Computed values

Task: estimate the r²SCAN result for BaSb2O6 [P-31m].
Answer: volume per atom 15.8 A^3/atom
Measurements on BaSb2O6 (P-31m) find a volume of 15.59 Å³/atom (294 K, diffraction).

Task: estimate the r2SCAN+rVV10 result for ordered HgIn0.5Ga0.5 [I-42d].
Answer: volume per atom 23.5 A^3/atom

Q: What does r²SCAN give for the (010) La2BN3 surface [P21/c]?
A: The surface formation energy is 0.88 J m⁻².

Task: estimate the r2SCAN+rVV10 result for the (100) half-Heusler YPdSb surface [F-43m] (remark: may be polar).
Answer: surface formation energy 1.35 J m⁻²

Task: estimate the r²SCAN result for Y2Sc2SnSiO [C2/m].
Answer: density 4.90 g cm⁻³, energy above the convex hull of competing phases 11 meV per atom, cohesive energy of the solid 5.42 eV atom⁻¹ and D(EF) 0.44 per eV per atom

Q: What does r²SCAN give for Ca2Al2Hf2O9 [Pbcn]?
A: The elastic shear modulus is 70 GPa and the E-modulus is 178 GPa.

Q: What does r2SCAN+rVV10 give for SnClF2 [Cm]?
A: The net magnetic moment μ is 0.00 μB per atom.

Task: estimate the r2SCAN, without spin-orbit coupling, over all directions result for Ca23HgSb8(BO3)8 [P3].
Answer: conduction-band effective mass 0.31 m_0

Q: What does r²SCAN give for the (100) ordered Sn0.5Si0.5O2 surface [I41/amd]?
A: The surface formation energy is 1.05 J m⁻².

Q: What does r²SCAN give for NaGeB3O7 [Pna21]?
A: The density is 2.80 g cm⁻³, the energy above the convex hull of competing phases is 25 meV per atom and the cohesive energy of the solid is 5.97 eV atom⁻¹.

Q: What does HSE give for (CO2)(SO2F2) [P42cm]?
A: The calculated minimum direct band gap is 8.17 eV.

Q: What does r2SCAN+rVV10 give for MgCrO4 [C2/m]?
A: The enthalpy of formation is -2.29 eV atom⁻¹.
Experimentally, MgCrO4 (phase not stated) has a formation enthalpy of -321.1 kcal/mol, or -2.321 eV/atom (298 K).

Task: estimate the r2SCAN+rVV10 result for PbCdZn4BeIn8Se20 [P1].
Answer: volume per atom 26.6 A^3/atom

Task: estimate the r²SCAN result for a neutral Ni vacancy in Ni2Ga3 [Cm] (Ni-rich).
Answer: formation energy E_f 0.08 eV

Q: What does r2SCAN+rVV10 give for ordered In0.2Al0.8Sb [Imm2]?
A: The density is 4.57 g cm⁻³, the energy above the convex hull of competing phases is 3 meV per atom and the cohesive energy of the solid is 3.39 eV atom⁻¹.

Task: estimate the HSE result for K9Sb3H5F [P4mm].
Answer: calculated band gap in the presence of spin-orbit coupling 1.78 eV